DFT results

Compound & Space group & System & experiment & Method & Remark & Result \\
\hline
Rb2SnCd2Te4 & C2/m, no. 12 & - & - & HSE06 & - & computed band gap Eg 1.50 eV \\
Y2GaSi & Pm, no. 6 & - & - & rSCAN & - & near-Fermi-level density of states (DOS, window half-width ≈ 0.4 eV) 0.594 states/eV per atom \\
AgHgPO4 & Pc & - & - & r²SCAN+D3(BJ)-ATM & - & orientationally averaged electronic relative permittivity εr,∞ 3.567; polarization-averaged long-wavelength refractive index 1.889 \\
ZnAlSbS & R3m, no. 160 & - & - & PET-OMAD-S (machine-learned potential) & without LO-TO splitting & highest phonon wavenumber at q = 0 (without LO–TO splitting) 412 1/cm \\
CsAuS & Cmcm, no. 63 & - & - & MACE-MPA-0 (machine-learned potential) & doubtful: it relaxed to a cell whose proportions differ from the given one's by over 8% & V/N 36.1 Å³ per atom \\
Fe7Co & R-3m, no. 166 & - & - & HSE06 & - & near-Fermi-level density of states (DOS, window half-width ≈ 0.2 eV) 0.404 states/eV per atom; spin polarization near the Fermi level -46.24 %; maximum local spin moment 3.210 Bohr magnetons \\
TiCoAl & I4mm, no. 107 & ε_[001] = -0.5%, uniaxial & - & MS1 & - & near-Fermi-level density of states (DOS, window half-width ≈ 0.2 eV) 0.958 states/eV per atom; average Fermi velocity 2.109 10⁵ m/s; strain energy 0.092 meV per atom; axial stress under uniaxial loading (tensile positive) -0.334 GPa \\
BaRaCaSeO6 & F-43m, no. 216 & - & - & PBEsol+D3(BJ) & - & static dielectric constant 15.3 \\
Sc2SeS2 & Pm, no. 6 & - & - & r²SCAN+D3(BJ)-ATM & - & static dielectric constant 16.2 \\
A15 Ta3Au & Pm-3n & +1% uniaxial strain along [001] & - & HSE06 & - & near-Fermi-level density of states (DOS, window half-width ≈ 0.2 eV) 1.081 states/eV per atom; strain energy 1.935 meV per atom; axial stress under uniaxial loading (tensile positive) 3.598 GPa \\
CaAlSb & I4/mmm, no. 139 & lattice parameters set to CaMgSb values & - & HSE12s & - & computed band gap Eg 0.00 eV \\
Sr2CuInO3S & P4/nmm, no. 129 & (001) biaxial strain, ε = +0.8% & - & r2SCAN & - & V/N 16.4 Å³ per atom \\
Ba4ZnCd & Cmmm, no. 65 & - & - & vdW-DF-C09 & doubtful: it relaxed to a cell whose proportions differ from the given one's by over 8% & V/N 37.5 Å³ per atom \\
zinc-blende HgSe & - & - & volume 28.15 Å³/atom (diffraction) & MS1 & - & V/N 29.5 Å³ per atom \\
Zr2AlSiGe & Imm2, no. 44 & - & - & optPBE-vdW & - & V/N 18.0 Å³ per atom \\
SrPd2SiP & I4mm & - & - & r2SCAN & - & lowest zone-center optical phonon frequency (negative if imaginary) 94.62 1/cm \\
Sr2ZnO2I2 & C2/m, no. 12 & - & - & r2SCAN & - & V/N 25.1 Å³ per atom \\
TaWAl & Fmm2 & - & - & SOGGA & - & V/N 16.1 Å³ per atom \\
CdZn4O5 & I-4m2, no. 119 & - & - & PBEsol & doubtful: the gap is so narrow that the bands may be inverted & hole effective mass (harmonic mean over directions) 0.180 m_e \\
KCN & Pmmn, no. 59 & - & KCN (Fm-3m): formation enthalpy -26.9 kcal/mol (298 K) & r2SCAN & - & formation energy -0.41 eV atom⁻¹ \\
Rb2AgAsF6 & Fm-3m, no. 225 & - & - & r²SCAN+D3(BJ)-ATM & - & computed Eg^dir 3.577 eV \\
Ti4Ga3Si5 & Cm, no. 8 & - & - & r2SCAN & without LO-TO splitting & highest phonon wavenumber at q = 0 (without LO–TO splitting) 387 1/cm \\
RuCuAl4 & P3m1, no. 156 & - & - & HSE06 & - & near-Fermi-level density of states (DOS, window half-width ≈ 0.2 eV) 0.450 states/eV per atom \\
CdHg6Se7 & R3m, no. 160 & - & - & PET-MAD-S 1.6 (machine-learned potential) & without LO-TO splitting & highest phonon wavenumber at q = 0 (without LO–TO splitting) 182 1/cm \\